Simulation summary

According to HSE06, bismuthinite (Bi2S3) (space group Pnma, No. 62) has a calculated least direct gap of 2.00 eV. In experiments on Bi2S3 (Pnma), the smallest direct gap is 1.7 eV (electrodeposited film).
At the HSE06 level, VCrO4 (space group I4_1md, No. 109) shows a calculated least direct gap of 1.88 eV and a density of 4.76 g/cm³.
At the r2SCAN level, NiCuO2 (space group C2/m, No. 12) shows a calculated least direct gap of 1.26 eV.
At the HSE06 level, ZnLuLiAs2 (space group P3m1, No. 156) shows a calculated least direct gap of 1.73 eV.
According to HSE06, matlockite-type PbBrF has a calculated least direct gap of 3.50 eV.
According to HSE06+D3, SnF2 (space group P41) has a calculated least direct gap of 4.96 eV and a density of 4.02 g/cm³. As measured, SnF2 (monoclinic, C2/c) has a density of 4.85 g/cm³.
According to HSE06, RhVO4 (space group Pnc2) has a calculated least direct gap of 1.74 eV.
At the r2SCAN level, PtKF5 (space group C2/m, No. 12) (spin-restricted) shows a calculated least direct gap of 0.82 eV.
At the r²SCANh level, HfZnTeO6 (space group P321, No. 150) shows a calculated least direct gap of 4.57 eV, a calculated band gap with spin-orbit coupling of 4.40 eV, a density of 7.35 g/cm³ and an energy above competing phases of 48 meV/atom.
At the HSE06 level, Al3O4F (space group Cc) shows a calculated least direct gap of 7.46 eV.
At the HSE06 level, ordered Sn0.25Si0.75S2 (space group P-4, No. 81) shows a calculated least direct gap of 3.63 eV.
At the PBE level, ScCo2TmO6 (space group Pmc2_1, No. 26) (remark: 4f levels left out) shows a calculated least direct gap of 0.54 eV.
At the HSE06 level, Bi2O2(TeO3) (space group Cmc21) shows a calculated least direct gap of 3.73 eV. When Bi2O2(TeO3) (Aem2) is measured, the band gap is 3.21 eV.
At the r²SCAN+rVV10 level, MnRb2Cl4 (space group I4/mmm, No. 139) shows a calculated least direct gap of 3.63 eV.
According to HSE06, NiK2As2 (space group Cmcm, No. 63) has a calculated least direct gap of 1.41 eV.
According to HSEsol, CuAgCs2Cl6 (space group I4/mmm, No. 139) has a calculated least direct gap of 0.68 eV and a density of 4.03 g/cm³.